Computed values

1. GaInSbAs (Cc): DFT-PBEsol average volume per atom 28.2 Å³ per atom
2. half-Heusler SnPtSc: MS2 average volume per atom 21.4 Å³ per atom [expt.: SnPtSc (P-62c): volume = 19.13 Å³/atom (diffraction)]
3. Ga3MgCa (I-4m2): PET-OMat-S (machine-learned potential) C44 31.60 GPa, VRH Poisson's ratio 0.247, polycrystalline longitudinal sound velocity 4.526 km s⁻¹, vt (polycrystal) 2.624 km s⁻¹, Debye temperature (elastic) 312.7 K
4. AlCu5 (F-43m): r2SCAN+SOC calculated E_gap 0.00 eV
5. Ru4Ba2Ge2AsP (Amm2): PET-OMAD-S (machine-learned potential) K0 73 GPa
6. Zn5Se4Te (I-4m2), under biaxial strain of +2% in the (100) plane, other dimensions fixed: DFT-HSE06 mean nearest-neighbor separation 2.523 Å, minimum first-shell coordination distance d_min of Te 2.643 Å, longest Te–X distance (X = first-shell neighbor) 2.654 Å
7. GaCo3Mn2 (Cmmm): HISS (remark: doubtful: it relaxed to a cell whose proportions differ from the given one's by over 8%) calculated E_gap 0.00 eV
8. monoclinic arsenic triselenide (P21/c), under biaxial strain of +0.75% in the (010) plane: r2SCAN+D3(BJ) longest Se–X distance (X = first-shell neighbor) 2.450 Å, lattice strain perpendicular to the (010) planes -0.338 %
9. Pt2NaTe3 (R-3m): vdW-DF2 formation energy -0.43 eV/atom
10. Pt2ZrS5Se (P3m1): DFT (LDA) (remark: doubtful: the gap is so narrow that the bands may be inverted) hole effective mass (harmonic mean over directions) 0.370 m0
11. GaAl3N4 (P-43m): DFT-HSE06 (remark: doubtful: it includes the strain energy of another functional's geometry) formation energy referenced to the F-43m phases of GaN and AlN 0.367 meV per atom
12. Ag4SiGeSe2S4 (Cm): DFT (LDA) (remark: doubtful: it includes the strain energy of another functional's geometry) formation energy -0.26 eV/atom